{"formula": "TaW", "case": "(100) film, about 8 Å thick, with V for the outermost Ta", "xc": "AM05", "calculated band gap [eV]": 0.00}
{"formula": "Pt3SSe3Te2", "sg": "P3m1", "xc": "optB88-vdW", "D(E) averaged from about 0.4 eV below to about 0.4 eV above E_F [states/eV per atom]": 0.285}
{"formula": "2H delafossite copper indium oxide", "case": "(11-20)-oriented surface, film thickness 8.3 Å", "xc": "DFT-PBEsol", "VBM depth below vacuum [eV]": 4.62}
{"formula": "3R-molybdenum(IV) telluride", "case": "two-dimensional structure, 1 ML", "xc": "PBE0@PBE", "VBM depth below vacuum [eV]": 5.37, "experimental value": "MoTe2 (P63/mmc): ionisation energy = 4.9 eV ((0001) face, photoemission)"}
{"formula": "monoclinic indium(II) selenide", "xc": "MACE-MPA-0+D3(BJ) (machine-learned potential)", "V/N [Å^3/atom]": 26.4}
{"formula": "GeTi3O8", "sg": "Immm", "xc": "DFT-PBEsol", "length of lattice vector a [Å]": 5.872, "b lattice parameter [Å]": 6.434, "length of lattice vector c [Å]": 6.442}
{"formula": "Ge3C", "sg": "P2/m", "xc": "DFT-r2SCAN", "D(E) averaged from about 0.4 eV below to about 0.4 eV above E_F [states/eV per atom]": 0.147}
{"formula": "W2TiVO8", "sg": "Cmmm", "case": "(010) surface, 3.4 Å film", "xc": "MACE-MPA-0 (machine-learned potential)", "surface energy γ [J/m2]": 0.86}
{"formula": "TiFe", "case": "(110) slab, roughly 12 Å in thickness, outermost Fe sites occupied by Zn", "xc": "DFT-PBEsol", "average nearest-neighbour interatomic distance [Å]": 2.514, "thickness between the outermost atoms [Å]": 11.93, "nearest-neighbor distance between a substituted site and the rest of the film [Å]": 2.695}
{"formula": "Ru2Pt", "sg": "Immm", "xc": "DFT-PBEsol", "length of lattice vector a [Å]": 2.694, "b lattice parameter [Å]": 3.785, "length of lattice vector c [Å]": 8.160, "density [g/cm³]": 15.86, "average nearest-neighbour interatomic distance [Å]": 2.638, "minimum atomic pair distance r_min [Å]": 2.629}
{"formula": "Ge5Si2C", "sg": "P3m1", "xc": "DFT-r2SCAN", "D(E) averaged from about 0.4 eV below to about 0.4 eV above E_F [states/eV per atom]": 0.079}
{"formula": "LiAuS", "sg": "Fddd", "case": "Zn substituting for Li, 1 in 8", "xc": "DFT-r2SCAN", "substitution energy [eV]": 3.03}
{"formula": "Al4AsP3", "sg": "P-43m", "xc": "DFT-PBEsol", "V/N [Å^3/atom]": 21.0}
{"formula": "InGa2As3", "sg": "Imm2", "case": "(100)-oriented surface, film thickness 8.1 Å", "xc": "PBE0@PBE", "calculated minimum direct band gap [eV]": 2.459}
{"formula": "α-stannous selenide", "sg": "Pnma", "xc": "PET-OMAD-S (machine-learned potential)", "remark": "doubtful: it includes the strain energy of another functional's geometry", "enthalpy of formation [eV/atom]": -0.42, "experimental value": "formation enthalpy = -89.96 kJ/mol, or -0.4662 eV/atom"}
{"formula": "Al2GeSiO7", "sg": "Cm", "case": "(010)-oriented surface, film thickness 3.9 Å", "xc": "DFT-PBEsol", "remark": "doubtful: the cell's symmetry or starting geometry may have kept it from a lower structure", "VBM depth below vacuum [eV]": 5.72}